DFT-r2SCAN run on cubic GeTe (space group Fm-3m) finished: shear modulus (Hill average) = 44.80 GPa, Young's modulus (Hill average) = 104.3 GPa, elastic constant C11 = 160.2 GPa, elastic constant C12 = -2.55 GPa, elastic constant C44 = 29.34 GPa [expt.: GeTe (R3m): shear modulus = 23.4 GPa (ultrasonic pulse-echo time of flight), Young's modulus = 50.9 GPa (resonant ultrasound spectroscopy at room temperature)]
Tersoff (force field) run on Si7C (space group C2/m), +0.75% biaxial strain in the (001) plane finished: energy relative to the unstrained cell = 1.264 meV/atom, mean in-plane stress, positive in tension = 1.572 GPa
DFT-PBEsol run on rock-salt NbC (space group Fm-3m) finished: energy of formation = -0.64 eV per atom [expt.: formation enthalpy = -141 kJ/mol]
DFT-PBE run on HfSeO, two-dimensional structure, +0.5% biaxial strain in its plane (remark: without LO-TO splitting) finished: top optical phonon = 444 cm⁻¹
non-SCC DFTB+LJ (tight binding) run on h-BN (space group P63/mmc), -0.8% uniaxial strain along [1-100] (remark: doubtful: the cell may not be fully relaxed) finished: calculated smallest direct gap = 3.462 eV [expt.: BN (hexagonal (layered), P63/mmc): smallest direct gap = 6.42 eV (film, 300 K, photocurrent excitation spectroscopy)]
PET-OMat-S (machine-learned potential) run on Ni6CoMn (space group P4/mmm), -2% uniaxial strain along [110] finished: energy relative to the unstrained cell = 3.664 meV/atom, uniaxial stress, positive in tension = -5.520 GPa
r2SCAN+rVV10 run on Ge2V2Te5 (space group P-3m1), P-3m1 order with 43% unlike pairs (remark: doubtful: it includes the strain energy of another functional's geometry) finished: energy relative to the P-3m1 order with 29% unlike pairs = -25.60 meV/atom
MS2 run on Pb2TiBeSr (space group P4/nmm), -1.5% biaxial strain in the (001) plane (remark: doubtful) finished: net moment = 0.36 μB per atom
DFT-PBEsol run on Nb2CaBaO6 (space group P4/mmm), -3% biaxial strain in the (001) plane finished: volume = 12.6 Å³ per atom
HSEsol run on VTi2HfO8 (space group Pm), +0.8% uniaxial strain along [100] finished: largest spin moment on one atom = 0.784 μB
DFT-PBEsol run on Li2AgHF2 (space group P-3m1), -0.75% biaxial strain in the (0001) plane (remark: doubtful) finished: density of states within about 0.2 eV of the Fermi level = 0.086 states/eV per atom
DFT-PBE run on Li2CdSnSi2 (space group R3m), on the lattice of Li2CdSnGe2 finished: density of states within about 0.2 eV of the Fermi level = 0.176 states/eV per atom
DFT-PBEsol run on YLaO3 (space group P3m1) finished: static permittivity = 21.7 [expt.: YLaO3 (Pnma): static permittivity = 29 (film, La2O3 and Y2O3 combined 1:1)]
DFT (LDA) run on NiCo3Si8 (space group I4/mmm), +2% biaxial strain in the (001) plane finished: density of states within about 0.4 eV of the Fermi level = 0.293 states/eV per atom
DFT-PBE run on Ba2LaTaO6 (space group C2/m) finished: calculated smallest direct gap = 3.744 eV
GW (G₀W₀@PBE) run on M'-TaYO4 (space group P2/c), started as Pc finished: calculated band gap = 5.72 eV [expt.: band gap = 5.1 eV (powder, absorption edge and luminescence excitation)]